Formula  Symmetry  Case  Functional  Remark  Volume per atom [Å³/atom]  lab value
Ir2NiCuAl6  Amm2, #38  -  PBEsol  -  13.5  -
C2ZnN2Se2  C2/m, #12  P = 0.5 GPa  LDA  -  17.1  -
ReMoPSb3  Cm, #8  -  MACE-MPA-0 (machine-learned potential)  -  19.3  -
Pb3CdTe4  R-3m, #166  (0001) biaxial strain, ε = +2.4%  PET-MAD-S 1.6 (machine-learned potential)  -  34.0  -
Sn3WN6  Cmc2_1, #36  -  PBEsol  -  12.8  -
Y4Pt3Ga  Pmm2, #25  -  HSE06  -  22.5  -
Ni2AuSn  Amm2, #38  -  SevenNet-0 (machine-learned potential)  doubtful: it relaxed to a cell whose proportions differ from the given one's by over 8%  15.5  -
NaScW2O8  P-3m1, #164  -  HSE06  -  16.0  -
NaCl-type HgSe  -  P = 1.5 GPa  optB88-vdW  -  23.8  HgSe (F-43m) at ambient pressure: volume 28.07 Å³/atom (diffraction)
K2CdSiTe4  I-42m  +3% biaxial strain in the (110) plane  r²SCAN  -  35.1  -
Li2SiF6  P321, #150  -  r²SCAN  -  9.6  -
Cs2CrClBr5  I4mm, #107  (001) biaxial strain, ε = +1.2%  PET-OMat-S (machine-learned potential)  -  36.2  -
MnCo3Pd  Imm2  -  MACE-MPA-0 (machine-learned potential)  -  12.3  -
Cr3Sn  Pm-3n, #223  -  HSE06  -  13.1  -
ordered Cs2Zn0.5Cd0.5SbH  Pm, #6  -  PET-OMAD-S (machine-learned potential)  -  35.9  -
Pd4InSn2Sb  I4/mmm, #139  -  r²SCAN  -  20.7  -
Ag2SiTe3  Imm2  +0.75% uniaxial strain along [100]  PET-MAD-S 1.6 (machine-learned potential)  -  30.6  -
MgPb4S5  R-3m, #166  -1.5% axial strain in the [11-20] direction  PET-MAD-S 1.6 (machine-learned potential)  -  24.8  -
MgGeZnSe3  P3m1, #156  P = 0.5 GPa  SevenNet-0 (machine-learned potential)  -  22.7  -
Mg2La2Sb2O  I4/mmm, #139  -  r²SCAN+D3(BJ)-ATM  -  23.2  -
Zr2Si5C7  R3m, #160  -  PBEsol  -  11.9  -
B5NAs4  R3m, #160  -  r²SCAN  -  12.2  -
SrMn2N3  Cmcm, #63  (010) biaxial strain, ε = -2.25%  MACE-MPA-0 (machine-learned potential)  -  13.3  -
Cu2TlAlSe4  Ama2, #40  -  PBEsol  -  23.3  -
Fe4Ni3  I4/mmm, #139  -1.2% axial strain in the [001] direction  PBEsol  -  10.7  -
C28H16S2  P2_1/c, #14  P = 4.5 GPa  rVV10  -  8.4  C28H16S2 (P21/c) at ambient pressure: volume 10.14 Å³/atom (113 K, diffraction)
GaSc2N3  Cmcm, #63  Cmcm atomic arrangement with 67% mixed pairs  r²SCAN  -  12.7  -
PdPt3In4  Im-3m, #229  +0.75% axial strain in the [110] direction  r²SCAN  -  17.6  -
Y6N5F  C2/m, #12  (001) biaxial strain, ε = -1%  r²SCAN  -  14.5  -
ScTaMoIr  F-43m  -  WC  -  16.2  -
Al4N2PAs  Cm  -  MACE-MPA-0 (machine-learned potential)  -  15.6  -
AgCuBi2O2Se2  P-4m2, #115  -  HSE06  -  18.2  -